Within DFT (PBEsol), WMoN2 (P-3m1) (+0.5% biaxial strain in the (0001) plane) is found to have a volume of 10.0 Å³/atom. HgO (mercury(II) oxide) (P3221) (ε_biax = +1.5% in the (0001) plane, all other strains zero) was studied in r2SCAN+rVV10, where its calculated smallest direct gap equals 1.603 eV. Sr4CuCoN4 (C2/m) (+0.5% (001) biaxial strain) was studied in r2SCAN meta-GGA, where its lattice constant a equals 13.18 Å, its lattice constant b equals 3.853 Å, its lattice constant c equals 7.587 Å, its density equals 4.786 g/cm³, its mean distance to the nearest neighbour equals 2.090 Å and its shortest distance from Co to its first shell of neighbours equals 1.670 Å. Co3Pt2Ni3 (P4mm) was studied in EAM (force field), where its bulk modulus equals 200 GPa. Within DFT (PBEsol), Pd2Ag (Cmcm) (under 8 GPa pressure) (remark: doubtful) is found to have a lattice constant b of 11.67 Å. Pt6Si2Ge (P-6) was studied in DFT (PBEsol), where its lattice constant a equals 6.549 Å, its lattice constant c equals 3.544 Å, its density equals 16.39 g/cm³, its mean distance to the nearest neighbour equals 2.459 Å, its shortest distance from Ge to its first shell of neighbours equals 2.420 Å and its longest distance from Ge to its first shell of neighbours equals 2.420 Å. Within SevenNet-l3i5 (machine-learned potential), CoPt2Ni (I-4m2) (remark: without LO-TO splitting) is found to have a highest zone-center phonon of 199 cm-1. Within GW (G0W0 from PBE), ScAlB2N4 (Pm) (-3% uniaxial strain along [001]) is found to have a calculated band gap of 3.25 eV. ordered Zr0.5Hf0.5O2 (P-4m2) (ε_biax = +2% in the (001) plane, all other strains zero) was studied in PET-OMat-S (machine-learned potential) (remark: without LO-TO splitting), where its highest zone-center phonon equals 605 cm-1. Within PET-OMat-S (machine-learned potential), Pb3C2Ge (P3m1) is found to have an elastic constant C44 of 18.80 GPa. W2TaSi3 (Cm) was studied in r2SCAN meta-GGA, where its density of states within about 0.2 eV of the Fermi level equals 0.439 states/eV per atom. Mo4S3Se5 (Pm) (-1% uniaxial strain along [100]) was studied in PBE+D3(BJ), where its lattice constant a equals 5.529 Å, its lattice constant b equals 3.235 Å, its lattice constant c equals 12.59 Å, its density equals 6.451 g/cm³, its mean distance to the nearest neighbour equals 2.445 Å and its shortest distance from S to its first shell of neighbours equals 2.388 Å. FePdAs2Se2 (P21) (under 5 GPa pressure) was studied in PBE0, where its calculated band gap equals 1.71 eV. Within PBE+U, Sr2VTaO6 (I4/m) is found to have a volume of 12.9 Å³/atom. half-Heusler titanium nickel tin (+0.75% (001) biaxial strain) was studied in DFT (PBE) (remark: without LO-TO splitting), where its highest zone-center phonon equals 240 cm-1. In experiments on unstrained TiNiSn (F-43m), the highest zone-centre phonon is 255 cm⁻¹ (Raman spectroscopy). K2MgSiO4 (F-43m) was studied in HSE06@PBE, where its calculated smallest direct gap equals 4.418 eV. Within rSCAN, PtPdGe2 (Pmc21) (+3% [001] uniaxial strain) is found to have a density of states within about 0.2 eV of the Fermi level of 0.253 states/eV per atom. NiAs-type CrTe (P63/mmc) (+1.5% shear strain between [11-20] and [0001]) was studied in DFT (PBEsol), where its density of states within about 0.2 eV of the Fermi level equals 0.571 states/eV per atom, its mean Fermi velocity equals 3.727 10⁵ m/s, its spin polarisation near the Fermi level equals 41.13 % and its largest spin moment on one atom equals 3.667 μB. Experimentally, unstrained CrTe (NiAs type, P63/mmc) has an ordered moment of 2.45 μB (for Cr). K6ZnTe4 (P63mc) was studied in DFT (PBE), where its calculated smallest direct gap equals 1.616 eV. Within Tersoff (force field), ordered Ge0.4375Si0.5625 (Pm) (-1.2% (010) biaxial strain) is found to have a volume of 20.7 Å³/atom. ordered Cd0.5Zn0.5S (P3m1) (+1.5% (11-20) biaxial strain) was studied in DFT-LDA, where its electron effective mass equals 0.14 m_e. In2GeSiO7 (Cm) (-1% biaxial strain in the (010) plane) was studied in DFT (PBEsol), where its calculated band gap equals 2.52 eV. Within WC, Ti3PtSi4 (Pm) is found to have a density of states within about 0.2 eV of the Fermi level of 0.633 states/eV per atom. Within AM05, Ba2YTaF12 (C222) (-1% uniaxial strain along [010]) (remark: doubtful) is found to have an electron effective mass of 6.87 m_e. Within r2SCAN meta-GGA, NaS (sodium disulfide) (P-62m) (under 6 GPa pressure) is found to have a calculated smallest direct gap of 2.151 eV. Within DFT (PBE), Hg2ZnTe3 (C2) is found to have a shortest distance from Zn to its first shell of neighbours of 2.686 Å and a longest distance from Zn to its first shell of neighbours of 2.765 Å. HfWVC2 (R3m) was studied in DFT-LDA (remark: doubtful: it includes the strain energy of another functional's geometry), where its formation energy equals -0.47 eV/atom. Within DFT-LDA, AlBNP (P-6m2) (sheared by +4.5% between the [1-100] and [11-20] axes) is found to have a calculated smallest direct gap of 0.930 eV. Within HSE06@PBE, NaLiNb2O6 (R3) is found to have a calculated band gap of 5.07 eV. PbC3 (P-4m2) was studied in rev-vdW-DF2, where its density of states within about 0.2 eV of the Fermi level equals 0.373 states/eV per atom and its mean Fermi velocity equals 6.571 10⁵ m/s. Within r2SCAN meta-GGA, cubic BaTiO3 (Pm-3m) (started as Pm-3m) (remark: doubtful: it includes the strain energy of another functional's geometry) is found to have a formation energy of -3.36 eV/atom. Measurements on BaTiO3 (P4mm) find a formation enthalpy of -1659.8 kJ/mol (298 K). Within PET-MAD-S 1.6 (machine-learned potential), MgVAsO6 (Cm) (+0.75% [001] uniaxial strain) is found to have a volume of 12.4 Å³/atom.